KNiP3O9 (R3): calculated and measured properties

### Volume
| source | value | notes |
|---|---|---|
| PBE | 15.25 Å³/atom | calculated |
| CHGNet 0.3.0 (machine-learned potential) | 15.18 Å³/atom | calculated |
| PBE+U | 15.29 Å³/atom | calculated |
| r²SCAN | 14.61 Å³/atom | calculated |
| MACE-MPA-0 (machine-learned potential) | 15.16 Å³/atom | calculated |
| r²SCAN+U+rVV10 | 14.37 Å³/atom | calculated |
| r²SCAN+U | 14.68 Å³/atom | calculated |
| measured | 14.58 Å³/atom | diffraction |

### Lattice constant a
| source | value | notes |
|---|---|---|
| PBE | 10.2 Å | calculated |
| PBE+U | 10.23 Å | calculated |
| measured | 10.076 Å | diffraction |
| measured | 10.09 Å | - |

### Lattice constant c
| source | value | notes |
|---|---|---|
| PBE+U | 7.083 Å | calculated |
| PBE | 7.086 Å | calculated |
| measured | 6.975 Å | - |
| measured | 6.962 Å | diffraction |